Calculated properties

LaBiFe2O6 [R3]; DFT-PBEsol; formation energy: -1.90 eV per atom
ZB GaAs; MACE-MPA-0 (machine-learned potential); formation energy: -0.35 eV per atom; vs observed: formation enthalpy = -0.368 eV/atom (298 K)
SnS₂ [Fd-3m, no. 227]; SevenNet-l3i5 (machine-learned potential); formation energy: -0.37 eV per atom; vs observed: SnS2 (trigonal, P-3m1): formation enthalpy = -168 kJ/mol
Ge2TeS, sheet; DFT-PBE; formation energy: -0.11 eV per atom
MoSi [P213]; DFT-PBE; formation energy: -0.36 eV per atom
Al₂Ti₄CN [P-3m1, no. 164]; DFT-PBEsol; formation energy: -1.03 eV per atom
SnGeO4 [I41/a]; SevenNet-l3i5 (machine-learned potential); formation energy: -1.51 eV per atom
SnSiGe2O8 [P-1]; DFT-PBE; formation energy: -1.81 eV per atom
ordered Mg₀.₈Zn₀.₂O [Immm, no. 71]; DFT-r2SCAN; formation energy: -2.69 eV per atom
ordered Zr₀.₂₅Ti₀.₇₅N [C2/m, no. 12]; DFT-PBEsol; formation energy: -1.92 eV per atom
Al₈Nb₂Ti [C2/m, no. 12]; r2SCAN+rVV10 (remark: doubtful: it includes the strain energy of another functional's geometry); formation energy: -0.38 eV per atom
ordered ZnSn₀.₂₅Ge₀.₇₅O₃ [Cm, no. 8]; DFT-PBE; formation energy: -1.49 eV per atom
chalcopyrite MgSiAs₂; SevenNet-l3i5 (machine-learned potential); formation energy: -0.31 eV per atom
Cd₆S₃TeSe₂ [P31m, no. 157]; DFT (LDA) (remark: doubtful: it includes the strain energy of another functional's geometry); formation energy: -0.52 eV per atom
Al4BSb5 [Imm2]; DFT-PBEsol; formation energy: 0.06 eV per atom
GaBSb₂ [R3m, no. 160]; DFT-PBEsol; formation energy: 0.29 eV per atom
Fe₄Cr₃TiS₈ [P-3m1, no. 164]; DFT-PBE (remark: not the ground state; doubtful); formation energy: -0.51 eV per atom
FeSb₂ [Pnnm, no. 58]; DFT-r2SCAN; formation energy: 0.14 eV per atom; vs observed: formation enthalpy = -15.1 kJ/mol (298 K)
chalcopyrite GaCuS₂; SCAN (remark: doubtful: it includes the strain energy of another functional's geometry); formation energy: -0.69 eV per atom
CrAgSe₂ [R3m, no. 160]; DFT-PBE; formation energy: -0.36 eV per atom
Sc2Ta2Al3GaSi4 [C2]; DFT-PBE; formation energy: -0.28 eV per atom
Ti₂PbBaO₆ [Pmm2, no. 25]; LAK; formation energy: -3.05 eV per atom
Sb2SeTe2 [R3m], sheet, 1 layer; DFT (LDA); formation energy: -0.08 eV per atom
ordered Cs₀.₅Rb₀.₅CuHfN₂ [I-42m, no. 121]; DFT-PBE; formation energy: -0.56 eV per atom
Pt₂ZnNi₃ [C2/m, no. 12]; DFT-PBE; formation energy: -0.18 eV per atom
MoW₂Si₆ [Immm, no. 71]; DFT (LDA) (remark: doubtful: it includes the strain energy of another functional's geometry); formation energy: -0.48 eV per atom
SnTiHf₄S₁₂ [P-1, no. 2], 2D slab, 1 layer; r2SCAN+D3(BJ); formation energy: -1.51 eV per atom
In4AlGaPAs5 [Cm]; DFT-PBE; formation energy: -0.30 eV per atom
epsilon-SnAg₃; DFT-PBE; formation energy: -0.02 eV per atom; vs observed: formation enthalpy = -18.8 kJ/mol (extrapolated from measurements at 327 to 427 K, at 298 K, by electromotive force measurements)
WSiC₂ [R3m, no. 160]; DFT-PBE; formation energy: 0.28 eV per atom
LiNaCO₃ [C2/m, no. 12]; RPBE+D3 (remark: doubtful: it includes the strain energy of another functional's geometry); formation energy: -1.73 eV per atom
ordered Sc₂Se₀.₅Te₂S₀.₅, 2D slab; MACE-MPA-0 (machine-learned potential); formation energy: -1.25 eV per atom